Simulation summary

We ran HSE06+D3(BJ) on C2N2O6S2 (C2/c, #15) (at 3 GPa) and found that its calculated lowest direct band-gap energy E_dir is 5.331 eV.
When Cu3AuS2 (R32) (+4.5% uniaxial strain along [0001], other dimensions held) is calculated with r²SCAN, the hole conductivity effective mass (directional harmonic mean) is 1.912 m_0, the E_strain is 5.789 meV atom⁻¹ and the σ (uniaxial, tension positive) is 2.123 GPa.
We ran r²SCAN on BiSn3 (I-42d, #122) and found that its DOS near EF (about ±0.2 eV) is 0.460 states/eV per atom.
When ZrHf2SiO8 (P-42m, #111) is calculated with r²SCAN, the median photon energy of the optical transitions is 9.739 eV.
When Na3Ba3Sb2Bi (P-62m) is calculated with BLYP, the V/N is 38.2 Å^3/atom.
We ran OFR2 on ScCdGa (P-6m2) and found that its reflectivity R(λ = 589 nm) is 50.40 %, its n(589 nm) is 3.208, its extinction coefficient at 589 nm is 2.857, its n(193 nm) is 0.708 and its extinction coefficient at 193 nm is 2.121.
We ran PBEsol on Ir2Co7Ni (P3m1) (at 10 GPa) and found that its DOS near EF (about ±0.2 eV) is 1.087 states/eV per atom, its spin polarization P close to the Fermi level is -13.47 % and its largest on-site spin moment is 1.648 μ_B.
We ran SOGGA11 on Fe2CaB2 (I4/mmm, #139) and found that its DOS near EF (about ±0.4 eV) is 0.762 states/eV per atom, its largest on-site spin moment is 0.748 μ_B, its magnetocrystalline anisotropy energy (MAE, easy axis positive) is -0.004 meV atom⁻¹, its MCA energy density (+ easy axis, − easy plane) is -0.052 MJ/m³ and its μ_orb of the most magnetic element is 0.017 μ_B.
We ran TASK on BeHg5Te6 (P3m1) and found that its calculated VBM–CBM gap is 0.21 eV.
When Ca2N (R-3m) is calculated with r²SCAN (remark: doubtful: it includes the strain energy of another functional's geometry), the formation energy is -0.89 eV/atom.
We ran r²SCAN on Hg5BeS3Se3 (P3m1) and found that its mass per unit volume is 7.223 g/cc, its mean NN distance is 2.476 Å, its a-axis length is 4.141 Å, its cell length c is 20.83 Å and its mean distance d_avg of the 4 nearest atoms from the Be site is 2.374 Å.
When Ag2Pd5Te (I4mm, #107) is calculated with LDA (remark: doubtful: it includes the strain energy of another functional's geometry), the formation energy is -0.09 eV/atom.
When Si-III (-1.5% uniaxial strain along [110]) is calculated with TM, the E_strain is 2.103 meV atom⁻¹ and the σ (uniaxial, tension positive) is -2.535 GPa.
When C13H11Br2N2Sb (Cm, #8) (+1.6% biaxial strain in the (001) plane) is calculated with PBEsol (remark: doubtful), the conduction-band effective mass is 3.41 m_0.
We ran r²SCAN on Ti6Si2BC (C2/m, #12) (+2% biaxial strain in the (001) plane) and found that its maximum distance from Si to its first-shell neighbors is 3.355 Å and its lattice strain Δd/d0 of the (001) planes is -1.098 %.
When Bi3Se4 (R-3m, #166) (-3% biaxial strain in the (0001) plane) is calculated with GFN1-xTB (tight binding) (remark: doubtful: it relaxed to a cell whose proportions differ from the given one's by over 8%), the V/N is 25.5 Å^3/atom. Measurements on unstrained Bi3Se4 (R-3m) find a volume of 29.67 Å³/atom (diffraction).